{"compound": "InSnF7", "space_group": "P21", "method": "r2SCAN+rVV10", "total magnetic moment per atom [μB per atom]": 0.00}
{"compound": "NaOH", "space_group": "Cmc21", "method": "r2SCAN+rVV10", "total magnetic moment per atom [μB per atom]": 0.00}
{"compound": "B2C2Ti3", "space_group": "R-3m, rhombohedral", "method": "DFT (PBEsol)", "total magnetic moment per atom [μB per atom]": 0.00}
{"compound": "Ge2ScY", "space_group": "Pmmn, orthorhombic", "method": "r2SCAN meta-GGA", "total magnetic moment per atom [μB per atom]": 0.00}
{"compound": "CaI6Pb2", "space_group": "R-3m, rhombohedral", "method": "rev-vdW-DF2", "total magnetic moment per atom [μB per atom]": 0.00}
{"compound": "LuPt2Si2", "space_group": "C2/m, monoclinic", "method": "r2SCAN meta-GGA", "total magnetic moment per atom [μB per atom]": 0.00}
{"compound": "Li3AlTe3", "space_group": "P1", "method": "r2SCAN+rVV10", "total magnetic moment per atom [μB per atom]": 0.00}
{"compound": "Na2O3Zr", "space_group": "C2/m, monoclinic", "method": "r2SCAN meta-GGA", "total magnetic moment per atom [μB per atom]": 0.00}
{"compound": "NaCl-type HgPo", "method": "r2SCAN+rVV10", "total magnetic moment per atom [μB per atom]": 0.00}
{"compound": "CdPPd5", "space_group": "P4/mmm, tetragonal", "method": "r2SCAN meta-GGA", "total magnetic moment per atom [μB per atom]": 0.00}
{"compound": "AsLi2Na", "space_group": "P63/mmc, hexagonal", "method": "r2SCAN meta-GGA", "total magnetic moment per atom [μB per atom]": 0.00}
{"compound": "AuBe3Pt2Rh4", "space_group": "P4mm, tetragonal", "method": "DFT (PBEsol)", "total magnetic moment per atom [μB per atom]": 0.00}
{"compound": "NiPRu", "space_group": "P-62m, hexagonal", "method": "r2SCAN meta-GGA", "total magnetic moment per atom [μB per atom]": 0.27}
{"compound": "Ag8Cr3O13", "space_group": "P-4, tetragonal", "method": "r2SCAN+U", "total magnetic moment per atom [μB per atom]": 0.00}
{"compound": "perovskite-type BNdRh3", "method": "r2SCAN meta-GGA", "remark": "4f moments left out; the magnetic order is undecided", "total magnetic moment per atom [μB per atom]": 0.12, "observed": "saturation moment per atom = 0.46 μB (polycrystal, magnetization at 2 K in 120 kOe)"}
{"compound": "Li3P2Si2Sr3", "space_group": "R3m, rhombohedral", "method": "r2SCAN meta-GGA", "total magnetic moment per atom [μB per atom]": 0.00}
{"compound": "CdP2O6", "space_group": "C2/c", "method": "r2SCAN meta-GGA", "total magnetic moment per atom [μB per atom]": 0.00}
{"compound": "IInLa", "space_group": "P-3m1, trigonal", "method": "vdW-DF-cx", "total magnetic moment per atom [μB per atom]": 0.00}
{"compound": "ZrAgHg2", "space_group": "P4/mmm", "method": "DFT (PBE)", "total magnetic moment per atom [μB per atom]": 0.00}
{"compound": "Y(SH)S", "space_group": "P21/m", "method": "r2SCAN meta-GGA", "total magnetic moment per atom [μB per atom]": 0.00}
{"compound": "Cu3S4ScZn", "space_group": "R3m, rhombohedral", "method": "r2SCAN meta-GGA", "total magnetic moment per atom [μB per atom]": 0.00}
{"compound": "otavite (CdCO3)", "space_group": "R-3c", "method": "r2SCAN meta-GGA", "total magnetic moment per atom [μB per atom]": 0.00}
{"compound": "Al2S5Zn2", "space_group": "C2, monoclinic", "method": "r2SCAN+rVV10", "total magnetic moment per atom [μB per atom]": 0.00}
{"compound": "Ti4Ge2N3", "space_group": "P63/mmc", "method": "r2SCAN meta-GGA", "total magnetic moment per atom [μB per atom]": 0.00}